First-principles data

With PBEsol, we obtain for C15 Au₂Bi (at 6 GPa) a compression modulus of 154 GPa.
With PBEsol, we obtain for Hf₃SnO₈ (Immm, no. 71) a compression modulus of 218 GPa.
Calculations on NaFeAs (P4/nmm) with PBEsol yield a compression modulus of 52 GPa. Experimentally, it has a bulk modulus of 52.3 GPa (powder, synchrotron X-ray diffraction below 2.1 GPa).
With PBEsol, we obtain for zinc-blende boron nitride a compression modulus of 386 GPa. In the lab, BN (F-43m) shows a bulk modulus of 369 GPa (cubic).
With PET-OMAD-S (machine-learned potential), we obtain for Li2PtGa (F-43m) a compression modulus of 87 GPa.
Calculations on cubic Laves phase ScAl₂ with PET-OMAD-S (machine-learned potential) yield a compression modulus of 80 GPa.
With PBEsol, we obtain for CoOs₃Al₄ (Im3̄m, no. 229) a compression modulus of 237 GPa.
Calculations on zinc-blende ZnS (F4̄3m, no. 216) (at 2.5 GPa) with PBEsol yield a compression modulus of 91 GPa. In the lab, ZnS (sphalerite, F-43m) at ambient pressure shows a bulk modulus of 77.1 GPa (298 K, adiabatic).